Computed values

RPBE run on Mn2NiSi in F-43m, (110) surface, slab: large finished: H adsorption energy (RPBE) = -0.56 eV, N adsorption energy (RPBE) = -0.87 eV, hydrogen adsorption energy minus nitrogen adsorption energy calculated with the RPBE functional = 0.31 eV
r2SCAN meta-GGA run on orthorhombic YNi4In in Cmmm, #65 finished: shear modulus of elasticity = 62 GPa, E = 163 GPa
r2SCAN meta-GGA run on orthorhombic BaSrSiO4 in Pnma, #62, (001) surface finished: ionization potential (IP) = 4.48 eV
DFT-LDA run on hexagonal LaAg35 in P-6m2, #187, (20-21) surface finished: specific surface energy = 1.17 J/m^2
HSE06 hybrid DFT run on Lu2Hf2O7 in Cm finished: calculated direct gap E_g^dir = 5.39 eV, calculated energy gap including spin-orbit interaction = 5.38 eV, density = 9.97 g cm⁻³, decomposition energy ΔE_d (compound minus competing phases) = 41 meV per atom [expt.: Lu2Hf2O7 (defect-fluorite, Fm-3m): density 9.95 g/cm³]
HSE06 hybrid DFT run on monoclinic Ba2Ca3Si2N6 in C2/c, #15 finished: calculated direct gap E_g^dir = 3.07 eV, calculated energy gap including spin-orbit interaction = 2.80 eV
r2SCAN meta-GGA run on Sc4Hf3N8 in I4/mmm finished: magnetic moment = 0.00 Bohr magnetons per atom
r2SCAN meta-GGA run on tetragonal ScPt5Pb2 in I4/mmm, #139 finished: shear modulus of elasticity = 27 GPa, E = 71 GPa
r2SCAN meta-GGA run on orthorhombic La2Hg5Sn3 in Cmmm, #65, (151) surface finished: specific surface energy = 0.55 J/m^2
HSE06 hybrid DFT run on monoclinic PbCu2S3 in Cc, #9 finished: formation energy from the elements = -0.27 eV per atom
r2SCAN meta-GGA run on orthorhombic strontium pyrotantalate in Cmcm, #63 finished: high-frequency dielectric constant ε_∞ (r2SCAN) = 4.13
r2SCAN meta-GGA run on orthorhombic lanthanum monosilicide in Cmcm, #63 finished: formation energy from the elements = -0.81 eV per atom [expt.: LaSi (Pnma): formation enthalpy -130 kJ/mol, or -0.65 eV/atom (298 K)]
r2SCAN meta-GGA run on YGe4 in P-3m1 finished: V/N = 22.7 Å^3/atom
r2SCAN+rVV10 run on tetragonal Cu2PtGa in P4/mmm, #123 finished: B_0 = 187 GPa
HSE06 hybrid DFT run on Li2ZnSiSe4 in Pmn21 finished: calculated energy gap = 3.02 eV
r2SCAN meta-GGA run on tetragonal LiCu4Cd10Ga5S20 in I-4, #82 finished: V/N = 21.9 Å^3/atom
r2SCAN meta-GGA run on Ti6CN3 in P21/m, (10-1) surface finished: specific surface energy = 2.17 J/m^2
HSE06 hybrid DFT run on Bi2SF4 in Cmc21 finished: calculated energy gap = 2.90 eV
r2SCAN meta-GGA run on cubic CsSiAsTe in P-43m, #215, (310) surface finished: specific surface energy = 0.11 J/m^2
r2SCAN+rVV10 run on tetragonal KInSb2 in P4_2/mnm, #136 finished: V/N = 36.4 Å^3/atom
r2SCAN+U run on orthorhombic FeInV2O8 in Pnnm, #58 finished: shear modulus of elasticity = 50 GPa, E = 128 GPa
r2SCAN+U run on orthorhombic K2NiO3 in Pnma, #62 finished: V/N = 15.1 Å^3/atom
r2SCAN meta-GGA run on La2BC in P21/m, (102) surface finished: WF = 2.73 eV
HSE06 hybrid DFT run on triclinic Bi11MnO11(SO3)6F in P1, #1 finished: calculated direct gap E_g^dir = 3.49 eV
r2SCAN meta-GGA run on tetragonal TiHg in P4/nmm, #129 finished: shear modulus of elasticity = 19 GPa, E = 53 GPa
r2SCAN meta-GGA run on Na4Pd7Ga6 in Im-3m, (211) surface, another cut finished: specific surface energy = 0.87 J/m^2
HSE06 hybrid DFT run on NaInO2 in R-3m finished: calculated energy gap = 3.59 eV [expt.: optical gap 3.85 eV (from a Tauc plot, at an unstated temperature, by diffuse reflectance, on a powder)]
r2SCAN meta-GGA run on Mo3Ga2N2 in P-6m2 finished: V/N = 12.6 Å^3/atom
r2SCAN meta-GGA run on tetragonal LaHfSb in I4/mmm, #139 finished: density = 8.70 g cm⁻³, decomposition energy ΔE_d (compound minus competing phases) = 191 meV per atom, energy of cohesion = 5.11 eV per atom, N(E_F) = 0.76 per eV per atom
r2SCAN meta-GGA run on PbCdRu2O7 in Imma finished: V/N = 12.1 Å^3/atom
r2SCAN meta-GGA run on cubic Pd2B in Pa-3, #205 finished: density = 10.09 g cm⁻³, decomposition energy ΔE_d (compound minus competing phases) = 31 meV per atom, energy of cohesion = 5.04 eV per atom, N(E_F) = 0.27 per eV per atom [expt.: Pd2B (anti-CaCl2 type, Pnnm): density 9.93 g/cm³ (calculated from lattice constants, X-ray)]
r2SCAN+U run on monoclinic Ni11Mn3O16 in C2/m, #12 finished: magnetic moment = 0.30 Bohr magnetons per atom